DFT results

O3 Y2(0001) surface (R-3c), 7.5 Å slab by HSE06@PBE → calculated band gap 4.28 eV [experiment: bulk O3 Y2 (Ia-3): band gap 5.6 eV (approximate value)]
ordered Ga0.75Al0.25As (Pm) by WC → calculated widest gap near the Fermi level 0.386 eV, calculated gap between filled and empty levels 0.386 eV [experiment: Ga0.75Al0.25As (alloy, F-43m): band gap 1.81 eV (film, 300 K, direct, reflectivity)]
Ta2VN3 (P-6), Hf substituting for Ta (6-fold site), 8.33% Hf by r²SCAN+rVV10 → density of states within about 0.4 eV of the Fermi level 0.173 states/eV per atom
In2 Te5 (Cmc2_1), 2D sheet, 2 monolayers by DFT-PBEsol → ionization potential 4.99 eV
Al1 As1 Ga3 P3(010) surface (Cm), 7.9 Å slab by HSE06@PBE → calculated smallest direct gap 2.372 eV
N1 Nb1 Ta1 (P3m1), neutral V_{N} defect, periodic cell with 27 atoms by DFT-PBEsol → density of states within about 0.4 eV of the Fermi level 0.491 states/eV per atom
beta-Ga2O3 (C2/m), Hg substituting for Ga (4-fold site), 25% Hg by r²SCAN+D3(BJ) → net spin moment of the cell 1 μB, largest spin moment on one atom 0.344 μB
ZnAl2Se4 (I-4) by PET-OMat-S+D3(BJ) (machine-learned potential) → bulk modulus 44 GPa [experiment: bulk modulus 43.7 GPa (defect chalcopyrite, second-order Birch-Murnaghan fit, high-pressure X-ray diffraction)]
Al2 Co1 Cu1(100) surface (Pmn2_1), 6.2 Å slab by DFT-PBE → density of states within about 0.2 eV of the Fermi level 0.694 states/eV per atom
Zr6Co4GeSi5 (Cm) by MACE-MPA-0 (machine-learned potential) → formation energy -0.85 eV/atom
P3 Sn4(10-11) surface (R-3m), 3.5 Å slab by PBE+D3 → work function 4.14 eV
F6 K2 Pt1(10-10) surface (P-3m1), 15.3 Å slab by PET-MAD-S 1.6 (machine-learned potential) → surface energy 0.28 J/m2
Hf1 N4 Ti1 Zr2 (R3m), neutral V_{Ti} defect, pure-element reservoirs, 32-atom supercell by DFT (r2SCAN) → formation energy 2.79 eV
HfZrNbN3 (Imm2), (010) surface, 9.0 Å film by DFT-PBE (remark: doubtful) → density of states within about 0.2 eV of the Fermi level 0.397 states/eV per atom
As3 B2 Ga1(100) surface (Imm2), 3.6 Å slab by DFT (r2SCAN) → surface energy 0.72 J/m2
Al1 Ga3 N3 P1(010) surface (Cm), 8.3 Å slab by DFT (r2SCAN) → surface energy 0.90 J/m2
Co1 P1 Re1(010) surface (Pnma), 3.8 Å slab by PW91 → density of states within about 0.2 eV of the Fermi level 1.229 states/eV per atom
AgIn (P3m1), (11-20) surface, 4.9 Å film by DFT-PBE → calculated band gap 0.00 eV
C6 Ta5 V1 (C2/m) by DFT (LDA) → calculated band gap 0.00 eV
ZrTiN2Cl2 (P2/m), sheet, 2 layers by PBE+D3(BJ) → mean distance to the nearest neighbour 2.230 Å, height between the outermost atoms 15.26 Å, mean spacing of the layers 9.120 Å
perovskite NaSbO3 by SevenNet-0 (machine-learned potential) → formation energy -1.59 eV/atom
Ga2 In1 N2 Sb1 (Cm), neutral V_{Sb} defect, pure-element reservoirs, 30-atom supercell by DFT-PBEsol → formation energy 0.14 eV
ordered Sn0.5Si0.5C (P-4m2) by DFT-PBE → calculated band gap 1.14 eV
S1 Se1 V1 (P-6m2), neutral v_{Se} defect (site 2 of 2), periodic cell with 36 atoms by PBE+D3(BJ) → mean outward shift of the defect site's first shell of neighbours 0.450 Å, largest shift of a host atom 1.571 Å
Pd2Ga (Pnma), (001) surface, 3.9 Å film by DFT-PBEsol → density of states within about 0.2 eV of the Fermi level 0.615 states/eV per atom
3R-WS2 (R3m), sheet, 2 layers by optB88-vdW → calculated band gap 1.37 eV [experiment: WS2 (R3m): optical gap 2.0 eV (nanostructure, 1 layer, 295 K, photoluminescence)]
GaAlSb2 (P3m1), neutral Sb-on-Ga antisite (site 2 of 3), 36-atom cell by PBE+D3(BJ) (remark: doubtful) → net spin moment of the cell 0.209 μB, largest spin moment on one atom 0.049 μB
GaAl3Sb4 (R3m), (11-20) surface, 11.0 Å film by DFT-PBE → ionization potential 4.75 eV
B1 N1 (P-6m2), neutral N_{i} defect, 36-atom host supercell, N-rich regime by rev-vdW-DF2 → formation energy 5.06 eV
corundum-type In2O3 (R-3c) by DFT-PBEsol → lattice constant a 5.518 Å, lattice constant c 14.55 Å, density 7.209 g/cm³, mean distance to the nearest neighbour 2.133 Å, shortest distance between two atoms 2.133 Å [experiment: a = 5.487, c = 14.51 Å (α, corundum), density 7.3115 g/cm³ (α, corundum)]
Al1 As1 In1 P1 (Pmn2_1) by PBE0@PBE → calculated band gap 2.27 eV
Na1 O4 Pd3 (Pm-3n), Pb_{Na} defect, 1 out of 4 by DFT-PBE (remark: doubtful) → substitution energy 1.01 eV